Calculated properties

La2MgMnNi8 (space group I-42d)
functional: DFT-r2SCAN
E_f: -0.22 eV/atom

cubic Tm2CuIn (space group Fm-3m, cubic)
functional: DFT-r2SCAN
E_f: -0.39 eV/atom

trigonal Al3Cl (space group P3m1, trigonal)
functional: r²SCAN+rVV10
E_f: -0.05 eV/atom

LiMgPdSn-type FeCoRuSi
functional: DFT-PBE
E_f: -0.33 eV/atom

monoclinic Ba2Ca4Br9Cl3 (space group Pm, monoclinic)
functional: DFT-PBE
E_f: -2.21 eV/atom

BaLaAgTe3 (space group Cmcm)
functional: r²SCAN+rVV10
E_f: -1.56 eV/atom

ThNi5 (space group P6/mmm)
functional: DFT-r2SCAN
E_f: -0.36 eV/atom
lab value: formation enthalpy = -208.8 kJ/mol (high-temperature direct synthesis calorimetry)

hexagonal RbScO2 (space group P63/mmc, hexagonal)
functional: DFT-HSE06
E_f: -2.77 eV/atom